Computed values

Within optB88-vdW, trigonal TlIrTe$_{2}$ [P$\bar{3}$m1] is found to have a volume of 28.9 Å3/atom.
Within PBEsol, orthorhombic ordered Hf$_{0.25}$Zr$_{0.75}$Au$_{2}$ [Immm] is found to have a volume of 18.2 Å3/atom.
3R-YCuO$_{2}$ (-1% biaxial strain parallel to (11$\bar{2}$0)) was studied in vdW-DF3-opt1, where its volume equals 15.0 Å3/atom.
tetragonal Pt$_{2}$AuCu [P4/mmm] was studied in r2SCAN, where its volume equals 14.9 Å3/atom.
Within PET-OMat-S (machine-learned potential), tetragonal ScAu$_{4}$ [I4/m] (under uniaxial strain of +2.4% in the [110] direction) is found to have a volume of 18.2 Å3/atom.
ZrW2S5Se [Cm] was studied in r2SCAN+rVV10, where its volume equals 20.3 Å3/atom.
CrB-type YGe was studied in MS-B86bl, where its volume equals 22.7 Å3/atom.
tetragonal ZrCoNiSi$_{2}$ [I$\bar{4}$m2] (under uniaxial strain of -2% in the [001] direction) was studied in AM05, where its volume equals 13.2 Å3/atom.
Ca3Ga2As4 [C2/c] was studied in r2SCAN0, where its volume equals 24.1 Å3/atom.
cubic TaMo [Fd$\bar{3}$m] was studied in PBEsol, where its volume equals 16.4 Å3/atom.
Within PET-OMAD-S (machine-learned potential), monoclinic ordered Cs$_{0.25}$Rb$_{0.75}$Te [Pm] is found to have a volume of 39.0 Å3/atom.
orthorhombic ordered Hg$_{0.2}$Zn$_{0.8}$Se$_{0.8}$Te$_{0.2}$ [Imm2] was studied in Stillinger-Weber (force field), where its volume equals 25.0 Å3/atom.
In the lab, SrO2 (I4/mmm) shows a volume of 13.76 Å³/atom (diffraction). monoclinic SrO$_{2}$ [C2/c] was studied in PET-OMAD-S (machine-learned potential), where its volume equals 14.7 Å3/atom.
Within PET-MAD-S 1.6 (machine-learned potential), triclinic GaPSe$_{3}$Te [P1] is found to have a volume of 28.5 Å3/atom.
Within PBEsol, SrPdIrGe2 [I-4m2] is found to have a volume of 18.9 Å3/atom.
orthorhombic ordered In$_{0.75}$Al$_{0.25}$N [Amm2] was studied in r2SCAN, where its volume equals 14.2 Å3/atom.
When LiNbO3 (R3c) at ambient pressure is measured, the volume is 10.62 Å³/atom (300 K, diffraction). ferroelectric LiNbO$_{3}$ (at a pressure of 3 GPa) was studied in PBEsol, where its volume equals 10.3 Å3/atom.
Within HSE06, Au2ZnGeS4 [I-42m] is found to have a volume of 21.4 Å3/atom.
Within HSE06, orthorhombic Ta$_{3}$As$_{5}$ [Cmcm] (remark: doubtful: this method may have relaxed the cell to another structure than the given one) is found to have a volume of 20.8 Å3/atom.
Experimentally, CuInS2 (I-42d) has a volume of 21.20 Å³/atom (diffraction). CuAu-ordered CuInS2 [P-4m2] was studied in PBEsol, where its volume equals 20.8 Å3/atom.
Experimentally, V (Im-3m) has a volume of 13.85 Å³/atom (diffraction). bcc V was studied in PBEsol, where its volume equals 13.0 Å3/atom.
Within r2SCAN, orthorhombic ordered MgSn$_{0.5}$Ge$_{0.5}$N$_{2}$ [Pmn2$_{1}$] is found to have a volume of 12.7 Å3/atom.
Within r2SCAN+rVV10, rhombohedral InSbGeS$_{4}$ [R3m] is found to have a volume of 22.2 Å3/atom.
Within r2SCAN, orthorhombic Al$_{5}$Ga [Cmmm] is found to have a volume of 16.1 Å3/atom.
Within PBEsol, rhombohedral Sc$_{2}$Ni$_{3}$Pt [R$\bar{3}$m] is found to have a volume of 14.1 Å3/atom.
tetragonal Hf$_{2}$MoPd [P4/mmm] was studied in vdW-DF3-opt1, where its volume equals 17.7 Å3/atom.
Within r2SCAN+SOC, rhombohedral ordered Ga$_{0.4}$Al$_{0.6}$As$_{0.4}$Sb$_{0.6}$ [R3m] (at a pressure of 1.5 GPa) is found to have a volume of 25.9 Å3/atom.
Within HSE06, Li2TlI3 [P-4m2] (at 4 GPa) is found to have a volume of 29.4 Å3/atom.
tetragonal Mg$_{6}$LaTi [P4/mmm] was studied in BLYP (remark: not the ground state), where its volume equals 24.2 Å3/atom.
Measurements on CsPbCO3F (P-6m2) find a volume of 18.35 Å³/atom (293 K, diffraction). hexagonal CsPbCO$_{3}$F [P$\bar{6}$m2] was studied in SevenNet-l3i5 (machine-learned potential), where its volume equals 18.8 Å3/atom.
Within PET-MAD-S 1.6 (machine-learned potential), hexagonal SrAuP [P$\bar{6}$m2] is found to have a volume of 23.2 Å3/atom.
When Zn2SiO4 (R-3) is measured, the volume is 12.52 Å³/atom (diffraction). Zn$_{2}$SiO$_{4}$-II was studied in AM05, where its volume equals 11.3 Å3/atom.